Computed values

With SevenNet-0 (machine-learned potential), we obtain for rhombohedral NSZr₂ (R3̄m) a lowest optical phonon at the zone centre (negative if imaginary) of 106.5 cm⁻¹.

Calculations on Hf5ZrN6 (C2/m) with DFT (PBE) yield a density of states within about 0.4 eV of the Fermi level of 0.301 states/eV per atom.

Calculations on orthorhombic ordered W₀.₇₅Mo₀.₂₅Se₂ (Imm2) (-1.5% biaxial strain in the (010) plane) with GFN1-xTB (tight binding) yield an energy relative to the unstrained cell of 5.165 meV/atom and a mean in-plane stress, positive in tension of -2.986 GPa.

Calculations on monoclinic GeO₆SiTi (P2) with rSCAN (remark: doubtful: it includes the strain energy of another functional's geometry) yield a formation energy of -2.59 eV/atom.

Calculations on FeNiS2 (Fd-3m) with DFT (LDA) yield a formation energy of -0.33 eV/atom.

With DFT (PBE), we obtain for monoclinic ordered Hf₀.₅Zr₀.₅O₂ (P2₁) a volume of 11.8 Å³/atom.

Calculations on mitrofanovite Pt₃Te₄ (R3̄m) (+0.8% biaxial strain in the (0001) plane) with PBE+D3(BJ) yield a strain normal to the (0001) plane of -0.963 %.

With DFT (PBE), we obtain for monoclinic Cu₂In₂SSe₃ (C2) (+1.6% uniaxial strain along [010]) a longest distance from Cu to its first shell of neighbours of 2.464 Å.

Calculations on monoclinic manganese phosphorus triselenide (C2/m) with rev-vdW-DF2 yield a hole mass (harmonic mean over directions) of 0.647 m_e and a largest spin moment on one atom of 4.120 μB. In the lab, MnPSe3 (R-3) shows an ordered moment of 4.74 μB (for Mn, 4.2 K, neutron powder diffraction).

With DFT (PBEsol), we obtain for FeSi-type GeRu (-3% uniaxial strain along [110]) a density of 10.35 g/cm³, a mean distance to the nearest neighbour of 2.437 Å, a shortest distance from Ge to its first shell of neighbours of 2.428 Å, a longest distance from Ge to its first shell of neighbours of 3.043 Å and a mean transverse strain of 0.984 %.

With MACE-MPA-0 (machine-learned potential), we obtain for tetragonal zirconium diselenide (I4̄2d) (remark: without LO-TO splitting) a highest zone-center phonon of 221 cm-1.

With DFT (r2SCAN), we obtain for orthorhombic C₄NbTaTi₂ (Pmmm) (at 16 GPa) a volume of 10.5 Å³/atom.

Calculations on rhombohedral CGePbSn (R3m) with rev-vdW-DF2 yield a theoretical band gap of 0.00 eV.

With DFT (r2SCAN), we obtain for trigonal Cr₃O₈YZn (P3m1) a largest spin moment on one atom of 2.510 μB.

With SevenNet-0 (machine-learned potential), we obtain for orthorhombic Cd₃SeTe₂ (Imm2) a volume of 34.2 Å³/atom.

With DFT (PBEsol), we obtain for W5Ge3 (I4/mcm) a density of states within about 0.4 eV of the Fermi level of 0.598 states/eV per atom.

With DFT (LDA), we obtain for 1T-tin(IV) selenide (P3̄m1) (+2% biaxial strain in the (0001) plane, other dimensions held) (remark: without LO-TO splitting) a highest zone-center phonon of 236 cm-1.

Calculations on brookite titania (Pbca) (+1.2% biaxial strain in the (001) plane) with MACE-MPA-0 (machine-learned potential) yield an energy relative to the unstrained cell of 2.990 meV/atom and a mean in-plane stress, positive in tension of 3.551 GPa.

Calculations on trigonal CGe₂K₂S (P3m1) with SevenNet-l3i5 (machine-learned potential) (remark: without LO-TO splitting) yield a highest zone-center phonon of 528 cm-1.

With DFT (PBE), we obtain for hexagonal vanadium mononitride (P6̄2m) a density of states within about 0.2 eV of the Fermi level of 0.276 states/eV per atom.

With GFN1-xTB (tight binding), we obtain for ω-titanium a bulk modulus of 146 GPa. As measured, Ti (P6/mmm) has a bulk modulus of 107 GPa (equation of state from high pressure-temperature diffraction).

Calculations on hexagonal SeTeW (P6₃mc) (-1% uniaxial strain along [11-20]) with PBE+D3(BJ) (remark: doubtful) yield an electron effective mass of 0.42 m_e.

With MACE-MPA-0 (machine-learned potential), we obtain for rhombohedral MgO₈Zr₄ (R3̄m) (remark: without LO-TO splitting) a highest zone-center phonon of 523 cm-1.

Calculations on alpha-boron suboxide with MACE-MPA-0 (machine-learned potential) yield a formation energy of -0.78 eV/atom.

Calculations on trigonal AgIn (P3m1) (+1.6% uniaxial strain along [0001], other dimensions held) with DFT (PBE) yield a mean Fermi velocity of 9.169 10⁵ m/s.

Calculations on trigonal C₆Si₅Sn (P3m1) with DFT (PBEsol) yield a volume of 11.2 Å³/atom.

With DFT (PBE), we obtain for cubic lanthanum hexaboride (Pm3̄m) a volume of 10.2 Å³/atom. In experiments on LaB6 (Pm-3m), the volume is 10.26 Å³/atom (diffraction).

Calculations on tetragonal O₆PbSrTi₂ (P4/mmm) (-1% biaxial strain in the (001) plane) with r²SCAN+rVV10 yield an energy relative to the unstrained cell of 3.271 meV/atom and a mean in-plane stress, positive in tension of -4.158 GPa.

Calculations on orthorhombic ordered Ge₀.₁₂₅Si₀.₈₇₅ (Amm2) with DFT (LDA) yield a volume of 19.8 Å³/atom.

With DFT (PBEsol), we obtain for hexagonal AlCu₂O₄Sc (P6̄m2) (+1.5% biaxial strain in the (11-20) plane) (remark: doubtful) a hole mass (harmonic mean over directions) of 1.575 m_e.

Calculations on a nanosheet of InSbTe₃ with DFT (PBEsol) (remark: doubtful) yield an ionization potential of 4.84 eV.

Calculations on trigonal SSe₃TaW (P3m1) (-4.5% uniaxial strain along [11-20]) with PBE+D3(BJ) yield a volume of 19.4 Å³/atom.